Simulation summary

With LDA, we obtain for Sc3BSn (No. 221) a shear modulus (VRH average) of 76.61 GPa, a VRH-averaged elastic modulus E of 180.5 GPa, an elastic constant C11 of 218.4 GPa, an elastic constant C12 of 30.85 GPa, an elastic constant C44 of 66.92 GPa and a Poisson's ratio νH in the Hill approximation of 0.178. Calculations on FeMn2Ni3 (No. 99) with PBEsol yield a V/N of 10 Å^3/atom. Calculations on SrPbNb2O6 (P4/mmm) with SevenNet-l3i5 (machine-learned potential) yield a ΔHf of -2.3 eV atom⁻¹. Calculations on CsPbCl2Br (P4/mmm) (-1.2% biaxial strain in the (100) plane) with PET-OMAD-S+D3(BJ) (machine-learned potential) yield an elastic strain energy of 2.268 meV per atom and an average in-plane stress (σxx + σyy)/2 (tensile > 0) of -0.878 GPa. With PBEsol, we obtain for SnSi6C7 (No. 160) (ε_[0001] = -2.4%, uniaxial) a unit-cell edge length a of 3.158 Å, a unit-cell parameter c of 52.99 Å, a density of 4.042 g cm⁻³, an average distance from each atom to its closest neighbor of 1.870 Å, a shortest Si–X distance (X in the first shell) of 1.817 Å and a maximum first-shell bond length around silicon of 1.917 Å. With PBE, we obtain for CdZnS2 (P3m1) (-3% biaxial strain in the (0001) plane) a strain component in the direction normal to (0001) of 2.093 %. With PBE+D4, we obtain for 4H diamond (C) (P63/mmc) (remark: doubtful: it includes the strain energy of another functional's geometry) an energy relative to the diamond cubic phase of 10.38 meV per atom. Calculations on Ca2PbP2 (No. 115) with PBE (remark: doubtful: the gap is so narrow that the bands may be inverted) yield a directional harmonic mean hole mass ⟨1/mh*⟩⁻¹ of 0.387 m_0. Calculations on VTi2S2Se4 (No. 12) (at the lattice parameters of VSn2S2Se4) with PBE+D3(BJ) yield a mean density of states in a window of roughly ±0.2 eV centred on EF of 0.656 states/eV per atom, a spin polarisation of the electronic states near the Fermi level of 71.56 % and a largest atomic spin magnetic moment of 1.377 Bohr magnetons. Calculations on WMoSSe3 (No. 156) (ε_[11-20] = +2%, uniaxial) with GW (G₀W₀@LDA) (remark: doubtful) yield a calculated band gap of 1.0 eV. Calculations on AlB2-type ScB2 (P6/mmm) with PBEsol yield a mean density of states in a window of roughly ±0.2 eV centred on EF of 0.306 states/eV per atom and a Fermi-surface average of vF of 6.079 10⁵ m/s. With HSE06@PBE, we obtain for Zn2SSe (No. 160) (ε_[1-100] = +1.5%, uniaxial) a calculated smallest direct gap of 2.300 eV. With rev-vdW-DF2, we obtain for a two-dimensional crystal of Sn2Ge2SSe3 (biaxial strain ε∥ = +1%) an elastic strain energy of 1.093 meV per atom and a mean in-plane 2D stress (positive = tensile) of 0.913 N/m. Calculations on WNbCo6 (No. 123) (biaxial ε∥ = +3.6%, (001) plane) with LDA yield a mean density of states in a window of roughly ±0.2 eV centred on EF of 1.123 states/eV per atom. Calculations on WC-type NbN with PBE yield a density of 8.123 g cm⁻³, an average distance from each atom to its closest neighbor of 2.235 Å, a unit-cell edge length a of 2.960 Å, a unit-cell parameter c of 2.881 Å and an average nearest-neighbor distance at the 6-coordinate Nb site of 2.235 Å. Experimentally, NbN (P-6m2) has a = 2.95 Å (WC type, Nb-rich limit of homogeneity range). Experimentally, NbN (cubic, Fm-3m) has a density of 8.47 g/cm³ (298 K). Calculations on zinc-blende ZnS (F-43m) (+2% uniaxial strain along [111]) with PBEsol yield a V/N of 19 Å^3/atom. Measurements on unstrained ZnS (F-43m) find a volume of 20.51 Å³/atom (diffraction). Calculations on NbCoAl10 (No. 148) with PBEsol yield a calculated band gap of 0.0 eV. Calculations on Ba2SnTiO6 (Pmm2) with LDA (remark: doubtful: it includes the strain energy of another functional's geometry) yield a ΔHf of -3.0 eV atom⁻¹. With PBEsol, we obtain for Sc3In2N5 (No. 166) (+1.6% biaxial strain in (0001), no Poisson relaxation) (remark: doubtful: the differences between the cells may be largely numerical noise or rounding) a directional harmonic mean hole mass ⟨1/mh*⟩⁻¹ of 0.402 m_0. With LDA, we obtain for α-BeCl2 (No. 72) (ε_[001] = +3%, uniaxial) a directional harmonic mean hole mass ⟨1/mh*⟩⁻¹ of 2.751 m_0. With PBE, we obtain for ZrSiC2 (P3m1) (+3% uniaxial strain along [1-100], other dimensions held) an average distance from each atom to its closest neighbor of 2.001 Å, a shortest Si–X distance (X in the first shell) of 1.865 Å and a maximum first-shell bond length around silicon of 2.073 Å. Calculations on Pd3Co3Si2 (No. 47) with BLYP yield a mean density of states in a window of roughly ±0.2 eV centred on EF of 0.935 states/eV per atom, a spin polarisation of the electronic states near the Fermi level of -81.33 % and a largest atomic spin magnetic moment of 1.621 Bohr magnetons. Calculations on Pb2CuHgO4 (No. 123) with MACE-MPA-0 (machine-learned potential) yield a V/N of 17 Å^3/atom. Calculations on double perovskite Ba2FeMoO6 (at 6 GPa) with PBE yield a V/N of 13 Å^3/atom. As measured, Ba2FeMoO6 (Fm-3m) at ambient pressure has a volume of 13.13 Å³/atom (diffraction).